compound  symmetry  system  theory  result  lab value
BeB2C2  Pmmn  temperature: 300  r2SCAN  r2SCAN-BTE phonon thermal conductivity at room temperature, maximised over all directions 162.35 W m⁻¹ K⁻¹; direction-averaged phonon thermal conductivity of the isotopically pure crystal at room temperature from the Boltzmann transport equation with r2SCAN 129.99 W m⁻¹ K⁻¹; r2SCAN BTE 4ph share of heat-carrying phonon scattering at room temperature 3.5 %; Λ at κ_cum/κL = 0.5 (r2SCAN phonon BTE, 300 K) 180.8 nm; a-axis lattice thermal conductivity at room temperature (r2SCAN, phonon BTE) 41.57 W m⁻¹ K⁻¹; component of the lattice thermal conductivity tensor along b at room temperature (DFT-r2SCAN, BTE) 162.35 W m⁻¹ K⁻¹  -
Ca2O2F2(001) surface  P-1  -  r²SCAN+rVV10  surface energy γ 0.59 J m-2  -
ordered Mg0.75Cd0.25Se  P-43m  -  r²SCAN+rVV10  E_form -1.27 eV/atom  -
NH4Ga4F12  I-43m  -  r2SCAN  E_form -2.18 eV/atom  -
CuPrRaS3  Pnma  -  r²SCAN+rVV10  volume per atom 24.0 Å3/atom  -
In2Ta4O11  R-3c  (11-26) surface  r2SCAN  surface energy γ 0.81 J m-2  -
Rh3B2  R-3c  -  r2SCAN  volume per atom 11.4 Å3/atom  -
InTi2C  R-3m  spin-orbit: if heavy  phonons alone in r²SCAN, at 300 K  intrinsic (phonon-limited) resistivity ρ at room temperature 13.92 uOhm cm; electron λ_mfp (300 K, r2SCAN, any SOC correction applied) 14.4 nm  InTi2C (P63/mmc): resistivity = 20 μΩ cm (polycrystal, 295 K)
Ge7Se  P2/m  -  HSE06  computed minimum vertical gap between the valence and conduction bands 0.41 eV; ρ_calc 4.98 g/cm3; energy relative to competing phases 20 meV per atom  -
GaZnGeN3  P2_1  -  r2SCAN  E_form -0.44 eV/atom  -
Cu2Pd2Li  I4/mmm  -  r2SCAN  magnetization M 0.00 μB per atom  -
TeS2  P-3m1  -  evGW0  computed band-gap energy 0.57 eV  -